DFT results

formula	space group	case	lab value	functional	remark	result
rhombohedral perovskite BiAlO3	-	-	-	r2SCAN+rVV10	-	electron effective mass 0.37 m_e
RuO2	P42/mnm	+6.75% shear strain between [100] and [001]	-	TPSS	-	reflectance at 589 nm 41.09 %; refractive index at 589 nm 0.659; extinction coefficient at 589 nm 1.313; refractive index at 193 nm 2.177; extinction coefficient at 193 nm 1.244
Pt3Pd2Cu	P-3m1	3 GPa	-	LDA	-	density of states within about 0.2 eV of the Fermi level 1.535 states/eV per atom
Zr3GeO8	I-42m	uniaxial strain ∥ [001]: +0.8%	-	HSE06	-	calculated smallest direct gap 6.000 eV; energy relative to the unstrained cell 0.555 meV/atom; uniaxial stress, positive in tension 2.306 GPa
K2Au2SeS5	C2	-	-	revM11	-	calculated band gap 7.4 eV
NiCuF6	R-3	-	-	r²SCAN	doubtful	density of states within about 0.2 eV of the Fermi level 0.328 states/eV per atom; spin polarisation near the Fermi level -100 %; largest spin moment on one atom 1.005 μB
moganite (SiO2)	-	+0.8% (010) biaxial strain	-	GGA-PBEsol	-	energy relative to the unstrained cell 0.001 meV/atom; mean in-plane stress, positive in tension 0.547 GPa
Ba5SrLa2Zn8	I4/mmm	-	-	r²SCAN	doubtful	density of states within about 0.4 eV of the Fermi level 0.806 states/eV per atom
Pd2AuNiSn4	P-3m1	-	-	mBEEF	-	formation energy -0.5 eV/atom
Ti2SnS3Se3	P3m1	uniaxial strain ∥ [1-100]: -1.5%	-	rev-vdW-DF2	-	volume 22 Å³/atom
Nb4Ta3Mo2	P-3m1	2 GPa	-	r²SCAN	-	volume 17 Å³/atom
Sr2HfBiO6	P-1	-	-	r²SCAN	-	volume 15 Å³/atom
YAl12	Fm-3m	-	-	GGA-PBEsol	-	density of states within about 0.4 eV of the Fermi level 0.227 states/eV per atom; elastic constant C11 53.49 GPa; elastic constant C12 53.45 GPa; elastic constant C44 33.90 GPa
Rb2NiF5	P4/mmm	FM ordering	-	r²SCAN	-	formation energy -2.6 eV/atom
CdZn2HgSe3Te	Cm	ordered Cm structure with 67% unlike-atom pairs	-	HSE06	-	lattice constant a 8.470 Å; lattice constant b 8.533 Å; lattice constant c 6.088 Å; density 6.101 g/cm³; mean distance to the nearest neighbour 2.557 Å
Pt2AuTe6	P-31m	-	-	r²SCAN	-	density 9.670 g/cm³; mean distance to the nearest neighbour 2.727 Å; lattice constant a 7.119 Å; lattice constant c 5.292 Å; mean distance from the Pt site to its 6 nearest neighbours 2.714 Å
FeRuAg2O8	I-4	-	-	HSE06	-	magnetic moment 0.2 μB/atom
Ni4AgSe8	F-43m	[111] axis strained by +2.4%, remaining dimensions unchanged	-	r²SCAN	-	mean distance to the nearest neighbour 2.415 Å; shortest distance from Ag to its first shell of neighbours 2.519 Å; longest distance from Ag to its first shell of neighbours 2.529 Å
Ca2MoAgO6	C2/m	-	-	MACE-MPA-0 (machine-learned potential)	-	volume 14 Å³/atom
L12 TaCo3	-	uniaxial strain ∥ [111]: -1.5%	unstrained TaCo3 (α, Cu3Au type, Pm-3m): density = 12.25 g/cm³ (X-ray density, metastable phase, X-ray diffraction); unstrained TaCo3 (Pm-3m): a = 3.67 Å (diffraction)	r²SCAN	-	lattice constant a 3.593 Å; density 12.81 g/cm³; mean distance to the nearest neighbour 2.525 Å; shortest distance from Ta to its first shell of neighbours 2.525 Å; longest distance from Ta to its first shell of neighbours 2.556 Å; mean transverse strain 0.339 %
HfSi3C4	P-43m	ordered Imm2 structure with 50% unlike-atom pairs	-	GW (G0W0 from r2SCAN)	-	onset of strong absorption (10 per μm) 3.356 eV; reflectance at 589 nm 26.71 %; refractive index at 589 nm 3.139; extinction coefficient at 589 nm 0.000; refractive index at 193 nm 2.879; extinction coefficient at 193 nm 1.916
Bi2S2Se	R-3m	-	-	r2SCAN+D3(BJ)	-	hole mass (harmonic mean over directions) 0.688 m_e
ordered Ba0.5Ca0.5Pb2	Pnma	+1.5% (010) biaxial strain	-	HSE06	-	volume 35 Å³/atom
B3 TiC	-	-	TiC (Fm-3m): shear modulus = 182 GPa (isotropic average of measured elastic constants), longitudinal speed of sound = 10.09 km/s (ceramic, 96% dense, pulse-echo ultrasonic); TiC (fcc, Fm-3m): Young's modulus = 470 GPa; TiC (phase not stated): Poisson's ratio = 0.19 (near-stoichiometric)	GGA-PBEsol	-	shear modulus (Hill average) 33.91 GPa; Young's modulus (Hill average) 95.50 GPa; energy relative to the rocksalt structure 774.3 meV/atom; Poisson's ratio (Hill average) 0.408; longitudinal speed of sound in a polycrystal 7.522 km/s
IrPb2	Fm-3m	-	-	vdW-DF2	-	volume 28 Å³/atom
IrCo8	I4/mmm	-	-	r2SCAN-L	-	density of states within about 0.2 eV of the Fermi level 1.108 states/eV per atom; spin polarisation near the Fermi level -61.23 %; largest spin moment on one atom 1.725 μB
Ni	-	-	C12 = 147.3 GPa (cubic, single crystal, 298 K), C44 = 123.5 GPa (single crystal, 298 K), ordered moment = 0.6 μB (fcc, for Ni, 0 K, neutron diffraction), transverse speed of sound = 3 km/s (approximate), Debye temperature = 477 K (compiled low-temperature limit)	GGA-PBEsol	-	elastic constant C12 184.0 GPa; elastic constant C44 147.7 GPa; largest spin moment on one atom 0.616 μB; transverse speed of sound in a polycrystal 3.355 km/s; elastic Debye temperature 511.4 K
CaSn2S3	P-3m1	-	-	B3LYP	-	onset of strong absorption (10 per μm) 2.793 eV; reflectance at 589 nm 30.20 %; refractive index at 589 nm 3.439; extinction coefficient at 589 nm 0.059; refractive index at 193 nm 1.409; extinction coefficient at 193 nm 2.782
LiAgBa2Te2F2	P-4m2	-	-	PET-MAD-S 1.6 (machine-learned potential)	-	lowest optical phonon at the zone centre (negative if imaginary) 53.12 cm⁻¹
Ti8Co3Cu5	P4mm	-	-	r²SCAN	-	density of states within about 0.4 eV of the Fermi level 0.772 states/eV per atom; spin polarisation near the Fermi level -21.33 %; largest spin moment on one atom 1.617 μB
Li2HgSiS2Se2	Fmm2	-	-	PET-OMat-S+D3(BJ) (machine-learned potential)	-	bulk modulus 42 GPa
CrMnPt4Al2	P4/mmm	-	-	GGA-PBEsol	not the ground state	lowest optical phonon at the zone centre (negative if imaginary) 73.07 cm⁻¹